Computed values

As measured, CsCl (Pm-3m) has a C44 of 8.04 GPa (CsCl type, single crystal, 298 K). HSE06+D3 gives alpha-cesium chloride (#221) an elastic modulus C33 of 39.0 GPa, an elastic modulus C44 of 10.5 GPa and an elastic modulus C66 of 10.5 GPa.
SCAN gives olivine-type beryllium aluminate an elastic modulus C33 of 542 GPa, an elastic modulus C44 of 152 GPa and an elastic modulus C66 of 148 GPa.
Experiment gives CaF2 (Fm-3m) a C44 of 33.7 GPa (single crystal, 298 K, adiabatic) and a C66 of 33.8 GPa (fluorite, single crystal). r2SCAN0 gives calcium fluoride (#225) an elastic modulus C33 of 177 GPa, an elastic modulus C44 of 37.6 GPa and an elastic modulus C66 of 37.6 GPa.
In experiments on CeB6 (Pm-3m), the C44 is 81 GPa (CsCl-type). DFT (PBE) gives CeB6 (Pm-3m) an elastic modulus C33 of 480 GPa, an elastic modulus C44 of 72.9 GPa and an elastic modulus C66 of 72.9 GPa.
In experiments on WC (P-6m2), the C33 is 972 GPa (single crystal, ultrasonic pulse-echo) and the C44 is 328 GPa (single crystal, ultrasonic pulse-echo). HSE06+D3 gives hexagonal tungsten carbide an elastic modulus C33 of 1118 GPa, an elastic modulus C44 of 367 GPa and an elastic modulus C66 of 277 GPa.
HSEsol gives Cu₃SbSe₄ (#121) an elastic modulus C33 of 92.0 GPa, an elastic modulus C44 of 39.4 GPa and an elastic modulus C66 of 40.1 GPa.
RPBE predicts that scheelite-type barium tungstate has an elastic modulus C33 of 64.4 GPa, an elastic modulus C44 of 20.4 GPa and an elastic modulus C66 of 21.1 GPa.
PBE0 predicts that HfB2O5 (P21/c) has an elastic modulus C33 of 464 GPa, an elastic modulus C44 of 160 GPa and an elastic modulus C66 of 133 GPa.
rVV10 predicts that chalcopyrite cadmium tin arsenide has an elastic modulus C33 of 63.4 GPa, an elastic modulus C44 of 28.8 GPa and an elastic modulus C66 of 28.2 GPa.
rev-vdW-DF2 gives alpha-tungsten monoboride (#141) an elastic modulus C33 of 584 GPa, an elastic modulus C44 of 224 GPa and an elastic modulus C66 of 253 GPa.
Experimentally, Ni (Fm-3m) has a C44 of 118.5 GPa (single crystal, 298 K, demagnetised). BEEF-vdW predicts that nickel has an elastic modulus C33 of 256 GPa, an elastic modulus C44 of 122 GPa and an elastic modulus C66 of 122 GPa.
DFT-LDA predicts that InNbO4 (P2/c) has an elastic modulus C33 of 291 GPa, an elastic modulus C44 of 69.3 GPa and an elastic modulus C66 of 68.4 GPa.
Experimentally, Fe2O3 (R-3c) has a C33 of 299.2 GPa (single crystal, 298 K, ultrasonic), a C44 of 85 GPa (hematite, single crystal, 298 K, sample quality questionable) and a C66 of 93.5 GPa (hematite, single crystal). r2SCAN+D3 gives hematite (ferric oxide) an elastic modulus C33 of 314 GPa, an elastic modulus C44 of 83.3 GPa and an elastic modulus C66 of 92.7 GPa.
SCAN predicts that Th3P4-type La₃S₄ has an elastic modulus C33 of 109 GPa, an elastic modulus C44 of 27.8 GPa and an elastic modulus C66 of 27.8 GPa.
In experiments on YbP (Fm-3m), the C44 is 62 GPa (NaCl structure, single crystal, Brillouin scattering). DFT (PBEsol) predicts that ytterbium phosphide (#225) has an elastic modulus C33 of 191 GPa, an elastic modulus C44 of 26.2 GPa and an elastic modulus C66 of 26.2 GPa.
r2SCAN+D4 predicts that cubic barium stannate has an elastic modulus C33 of 299 GPa, an elastic modulus C44 of 105 GPa and an elastic modulus C66 of 105 GPa.
PBE+D3 predicts that Ca4GdO(BO3)3 (Cm) has an elastic modulus C33 of 159 GPa, an elastic modulus C44 of 27.8 GPa and an elastic modulus C66 of 50.6 GPa.
revTPSS gives yttrium hexaboride (#221) an elastic modulus C33 of 473 GPa, an elastic modulus C44 of 35.8 GPa and an elastic modulus C66 of 35.8 GPa.
rVV10 predicts that boron suboxide (#166) has an elastic modulus C33 of 462 GPa, an elastic modulus C44 of 179 GPa and an elastic modulus C66 of 233 GPa.
MS2 gives dicalcium nitride (#166) an elastic modulus C33 of 56.3 GPa, an elastic modulus C44 of 3.7 GPa and an elastic modulus C66 of 39.6 GPa.
BEEF-vdW predicts that dwornikite (NiSO₄·H₂O) has an elastic modulus C33 of 87.6 GPa, an elastic modulus C44 of 33.0 GPa and an elastic modulus C66 of 29.9 GPa.
Experimentally, TiFe (Pm-3m) has a C44 of 74.9 GPa (B2 (CsCl type), ultrasonic resonance and velocity). BEEF-vdW gives TiFe (Pm-3m) an elastic modulus C33 of 380 GPa, an elastic modulus C44 of 78.7 GPa and an elastic modulus C66 of 78.7 GPa.
DFT (PBE) predicts that niobium triselenide (#11) has an elastic modulus C33 of 64.3 GPa, an elastic modulus C44 of 27.2 GPa and an elastic modulus C66 of 4.3 GPa.
As measured, Tl3AsSe3 (R3m) has a C33 of 37.2 GPa (acoustic velocity) and a C44 of 8.15 GPa (acoustic velocity). r2SCAN+rVV10 predicts that thallium arsenic selenide (#160) has an elastic modulus C33 of 35.1 GPa, an elastic modulus C44 of 8.4 GPa and an elastic modulus C66 of 7.9 GPa.